Calculated properties

With HSE06+D3, we obtain for Ta$_3$TeI$_7$ (P6$_3$mc) a ΔE$_f$ of -0.55 eV per atom.
With the study of doping limits (r2SCAN+rVV10, against HSE06's band edges), we obtain for Cs2SiSe4 (C2/m) a p-type pinning energy relative to the VBM of -0.23 eV.
Calculations on NbSi (Cmcm) with DFT-PBEsol yield a modulus of rigidity (G) of 103 GPa and a Young modulus of 264 GPa.
With DFT (r2SCAN), we obtain for pyrochlore Er$_2$Sn$_2$O$_7$ a ΔE$_f$ of -2.87 eV per atom.
With DFT (r2SCAN), we obtain for PaVB4 (No. 55) a site magnetic moment (max.) of 0.69 μB, a μ_0M_s of 0.00 T, an unsigned degree of spin polarisation at E$_F$ of 0.00 % and an energy of the lowest non-ferromagnetic order relative to the ferromagnetic state of -32 meV per magnetic atom.
Calculations on a sodium atom occupying a calcium lattice site (NaCa) in Ca$_2$Nb$_2$O$_7$ (P2$_1$) with the study of a defect (r2SCAN, against HSE06's band edges, with one trapped carrier's self-interaction removed) yield a mid-gap defect formation energy in the most favourable chemical-potential limit of 0.50 eV.
Calculations on Ca3Ti2O7 (Cmc21) with PBE0 yield an average volume per atom of 11.8 Å^3/atom.
Calculations on Cu$_2$InGaTe$_4$ (I$\bar{4}$) with DD-r2SCANH with spin-orbit coupling yield a calculated E$_{gap}$ of 0.84 eV. Experimentally, Cu2InGaTe4 (alloy, I-42d) has a band gap of 1.27 eV (film, optical absorption).
Calculations on Ge$_2$Te$_2$Se (Fdd2) with hybrid DFT (HSE06) yield a calculated E$_{gap}$ of 2.06 eV.
Calculations on Na$_2$PtSe$_2$ (Cmc2$_1$) with HSE06+D3 yield a ΔE$_f$ of -0.97 eV per atom.
With r2SCANh, we obtain for Ba$_8$Pt$_7$ZrTe$_8$O$_{48}$ (P312) an average volume per atom of 15.4 Å^3/atom.
Calculations on Mg8AlSb7F40 (P1) with DFT (r2SCAN) yield an average volume per atom of 13.4 Å^3/atom.